Simulation summary

MgSc2Ti (P4/mmm) / HSE06 hybrid DFT / ΔHf 0.0 eV atom⁻¹
RbKAg2Se2 (P4mm) / PET-MAD-S 1.6 (machine-learned potential) / ΔHf -0.8 eV atom⁻¹
CaAg2SiS4 (I222) / MACE-MPA-0 (machine-learned potential) / ΔHf -0.8 eV atom⁻¹
MgHf3N4 (Pm-3m) / DFT-LDA / ΔHf -2.3 eV atom⁻¹
BaSrAg2SbAs (C2/m) / AM05 (remark: doubtful: it includes the strain energy of another functional's geometry) / ΔHf -0.8 eV atom⁻¹
CsCl-type FeAl / DFT-LDA / ΔHf -0.4 eV atom⁻¹ [expt.: formation enthalpy = -50 kJ/mol (thermochemical measurement)]
Pt2Mo-type VNi2 (Immm) / DFT (PBEsol) / ΔHf -0.3 eV atom⁻¹
CuRh4Ti5 (P4/mmm) / PET-OMat-S (machine-learned potential) / ΔHf -0.6 eV atom⁻¹
LaNiZnSi (R3m) / PET-OMat-S (machine-learned potential) / ΔHf -0.5 eV atom⁻¹
MgZn3Se3Te (Cm) / HSE06 hybrid DFT / ΔHf -0.9 eV atom⁻¹
Pt5Ge (C2/m) / HSE06 hybrid DFT / ΔHf -0.2 eV atom⁻¹
NaSbO2 (C2/c) / r2SCAN meta-GGA / ΔHf -1.7 eV atom⁻¹
B5Al2P4As3 (R3m) / HSE06 hybrid DFT (remark: doubtful: it includes the strain energy of another functional's geometry) / ΔHf -0.2 eV atom⁻¹
TiAuSi2 (P4/mmm) / vdW-DF3-opt1 / ΔHf -0.3 eV atom⁻¹
Ta3VWCr (Imm2) / r2SCAN meta-GGA / ΔHf 0.0 eV atom⁻¹
HfSSe (P3m1) / DFT-LDA (remark: doubtful: it includes the strain energy of another functional's geometry) / ΔHf -1.5 eV atom⁻¹
CaCuGaAl2 (I4mm) / PET-OMat-S (machine-learned potential) / ΔHf -0.4 eV atom⁻¹
Hf2RuAl3 (R-3m) / LAK / ΔHf -0.7 eV atom⁻¹
In4AlN3Sb2 (Imm2) / PET-OMat-S (machine-learned potential) / ΔHf 0.0 eV atom⁻¹
SrCaAu2As2 (Imm2) / optPBE-vdW / ΔHf -0.9 eV atom⁻¹
LaMnFeSi2 (I-4m2) / r2SCAN meta-GGA / ΔHf -0.5 eV atom⁻¹
InAl2Ga3N6 (P1) / DFT (PBEsol) / ΔHf -0.8 eV atom⁻¹
BaAgN2 (P4/mmm) / SevenNet-l3i5 (machine-learned potential) / ΔHf 0.6 eV atom⁻¹
In5P4Sb (Imm2) / r²SCAN+D4 / ΔHf -0.3 eV atom⁻¹